First-principles data

B1 ZnO by r2SCAN+U => net spin moment 0.00 μ_B/atom [measured: ZnO (P63mc): saturation moment per atom 0.0045 μB (298 K, defect-induced magnetism, 480 nm thick film, maximum versus thickness; bulk is diamagnetic, SQUID magnetometry)]
VSb₃S₆ (space group Pmn2₁) by r2SCAN+rVV10 => net spin moment 0.20 μ_B/atom
CoAlB₄ (space group Pbam) by r²SCAN => net spin moment 0.00 μ_B/atom
Zr₂PON (space group P3m1) by r2SCAN+rVV10 => net spin moment 0.00 μ_B/atom
MgCN₂ (space group I4̄2d) by r2SCAN+rVV10 => net spin moment 0.00 μ_B/atom
BaZnPtTe3 (space group P21/m) by r²SCAN => net spin moment 0.00 μ_B/atom
YCo₄Al (space group Cccm) by r²SCAN => net spin moment 1.05 μ_B/atom [measured: YCo4Al (alloy, P6/mmm): saturation moment per atom 0.7 μB (4 K, magnetisation to 9 T)]
CaSn8 (space group P-3m1) by r²SCAN => net spin moment 0.00 μ_B/atom